First-principles data

[LDA] HfGeSe4 (#88): density of states within about 0.4 eV of the Fermi level = 0.300 states/eV per atom
[r2SCAN+rVV10] Sc5Ge3 (#193), under uniaxial strain of +2.4% in the [1-100] direction, other dimensions fixed: density of states within about 0.4 eV of the Fermi level = 0.596 states/eV per atom, energy relative to the unstrained cell = 7.301 meV/atom, uniaxial stress, positive in tension = 4.778 GPa
[vdW-DF2] PdSn3P4 (#7): density of states within about 0.4 eV of the Fermi level = 0.273 states/eV per atom
[HSE06] Ti2ZrMoS8 (#10): density of states within about 0.4 eV of the Fermi level = 0.107 states/eV per atom, spin polarisation near the Fermi level = 78.78 %, largest spin moment on one atom = 1.501 μB
[r2SCAN] Sc6CrIr5 (#71), external pressure of 6 GPa: density of states within about 0.4 eV of the Fermi level = 0.310 states/eV per atom, spin polarisation near the Fermi level = 15.19 %, largest spin moment on one atom = 3.539 μB
[PBEsol] Sc3As2Se (#194), uniaxially strained by -3% along [0001]: density of states within about 0.4 eV of the Fermi level = 0.294 states/eV per atom, energy relative to the unstrained cell = 7.127 meV/atom, uniaxial stress, positive in tension = -3.761 GPa
[PBEsol] Ba3Ta2CrO9 (#164), uniaxially strained by +2% along [0001]: density of states within about 0.4 eV of the Fermi level = 0.137 states/eV per atom, spin polarisation near the Fermi level = -75.91 %, largest spin moment on one atom = 2.060 μB, energy relative to the unstrained cell = 3.951 meV/atom, uniaxial stress, positive in tension = 4.856 GPa
[BEEF-vdW] BaTa3O8 (#11): density of states within about 0.4 eV of the Fermi level = 0.257 states/eV per atom
[PBEsol] Al5Ga3P4As4 (P1): density of states within about 0.4 eV of the Fermi level = 0.315 states/eV per atom
[r2SCAN] Rh4AuMg3 (#141), external pressure of 5 GPa: density of states within about 0.4 eV of the Fermi level = 0.775 states/eV per atom
[rev-vdW-DF2] V2Sn3S6Se4 (#156), under uniaxial strain of +3% in the [11-20] direction, other dimensions fixed (remark: doubtful: the cells may differ in a second way, such as a distortion that only some of them made, so their differences needn't come from the stated change): density of states within about 0.4 eV of the Fermi level = 0.428 states/eV per atom
[HSE06] manganese diboride (MnB2) (#191): density of states within about 0.4 eV of the Fermi level = 0.060 states/eV per atom, largest spin moment on one atom = 3.319 μB; vs experiment: ordered moment 2.6 μB (powder, for Mn, neutron diffraction)
[TASK] Co6PtGe4 (#156), -1.5% (0001) biaxial strain: density of states within about 0.4 eV of the Fermi level = 0.765 states/eV per atom, spin polarisation near the Fermi level = -54.64 %, largest spin moment on one atom = 1.978 μB
[r2SCAN] Hf7AlC2N2 (#25), +1.5% (001) biaxial strain: density of states within about 0.4 eV of the Fermi level = 0.455 states/eV per atom, energy relative to the unstrained cell = 8.707 meV/atom, mean in-plane stress, positive in tension = 5.980 GPa
[HSE06] PdAgCuS4 (#74), external pressure of 3 GPa (remark: doubtful: the average over energy may be far from the value at the Fermi level itself, and can even change the other way): density of states within about 0.4 eV of the Fermi level = 0.190 states/eV per atom
[rev-vdW-DF2] ZrTiMo2S8 (P-6m2): density of states within about 0.4 eV of the Fermi level = 0.293 states/eV per atom